DFT results

According to r²SCAN, a neutral chromium-on-nickel antisite defect (Cr_Ni) in nichromite (NiCr₂O₄) (28-atom cell) has a spin polarisation near the Fermi level of 25.26 %, a total magnetization of the cell of 14.42 μB and a largest on-site spin moment of 3.318 μB.
According to LDA, ordered Co₂Hf₀.₅Zr₀.₅Si₂ (Cmmm) (remark: doubtful: it includes the strain energy of another functional's geometry) has a formation energy from the elements of -0.87 eV atom⁻¹.
At the PBEsol level, Sn substituting for Sb in Ga4PAs2Sb (I-4) (1 in 4) shows an a-axis lattice constant of 5.697 Å, a lattice constant c of 11.52 Å, a ⟨d⟩ from the doped site to its 4 NNs of 2.593 Å and a relative change in mean atomic volume of 0.094 %.
According to PBEsol, a (112̄0)-oriented InAl₂BP₄ surface (P3m1) (5.6 Å film) has an EA of 4.81 eV.
At the r²SCAN level, the (11-20) surface of wurtzite InP (P63mc) (4.2 Å film) shows an IP of 5.80 eV. Experimentally, InP (F-43m) has an ionisation energy of 5.85 eV.
At the r2SCAN+rVV10 level, GeBi2Te4 (R-3m) shows a formation energy from the elements of -0.20 eV atom⁻¹. When it is measured, the formation enthalpy is -149.8 kJ/mol (powder, 298 K, EMF of concentration cells).
According to PBEsol, ordered In₀.₂₅Al₀.₅Ga₀.₂₅P₀.₂₅As₀.₇₅ (Pm) has a ρ_calc of 4.389 g/cm3, an average nearest-neighbor distance ⟨dNN⟩ of 2.436 Å, an a-axis lattice constant of 5.700 Å, a lattice constant b of 4.041 Å, a lattice constant c of 8.117 Å and a lattice parameter β (conventional cell) of 90.08 °.
According to PET-OMat-S (machine-learned potential), a free-standing 2D crystal of Ge₂SbInS₅ (P3m1) (1 layer) (remark: doubtful: it includes the strain energy of another functional's geometry) has a formation energy from the elements of -0.30 eV atom⁻¹.